First-principles data

crystal; space group; case; experiment; theory; remark; result
γ-gallium(II) selenide; R3m, rhombohedral; biaxial ε_∥ = -0.75%, (0001) plane; unstrained GaSe (P63/mmc): volume = 24.13 Å³/atom (diffraction); MACE-MPA-0+D3(BJ) (machine-learned potential); -; volume per atom 24.3 A^3/atom
MgSiSb2; R3m, rhombohedral; -; -; GGA-PBEsol; -; enthalpy of formation 0.11 eV/atom
BaPbZr2O6; Amm2, orthorhombic; biaxial ε_∥ = +1.5%, (001) plane; -; MACE-MPA-0+D3(BJ) (machine-learned potential); -; "strain energy per atom 5.649 meV atom⁻¹; average in-plane stress (tensile positive) 3.927 GPa"
ordered GaSe0.5S0.5; P21/m, monoclinic; -; GaSe0.5S0.5 (alloy, layered hexagonal, P63/mmc): highest zone-centre phonon = 340 cm⁻¹ (Raman spectroscopy); PET-OMAD-S+D3(BJ) (machine-learned potential); without LO-TO splitting; highest optical phonon frequency at Γ 341 1/cm
Mg2TiSiO6; R-3, rhombohedral; ordered R-3 structure with 100% unlike-atom pairs; -; LDA; doubtful: it includes the strain energy of another functional's geometry; enthalpy of formation -3.16 eV/atom
PbCl2; P63mc; -; PbCl2 (Pnma): volume = 25.91 Å³/atom (diffraction); rVV10; -; volume per atom 28.9 A^3/atom
HfSn2O6; P-3m1, trigonal; -; -; r²SCAN; -; calculated electronic band gap 2.08 eV
VCrCl6; -; atomically thin sheet; -; GGA-PBEsol; -; E_vac − E_F 5.79 eV
InGa2Al3N6; Cm, monoclinic; -; -; PBE+D3; doubtful; harmonic mean of the directional hole effective masses 0.696 mₑ
HfCr3N4; Pm-3m; -; -; GGA-PBEsol; not the ground state; softest optical mode frequency at q = 0 (negative if unstable) 133.8 1/cm
NiCuIn4; I422, tetragonal; -; -; GGA-PBE; -; softest optical mode frequency at q = 0 (negative if unstable) 82.68 1/cm
TaNb2W3; P1, triclinic; -; -; LDA; -; electronic density of states near the Fermi level (within about 0.4 eV) 0.694 states/eV per atom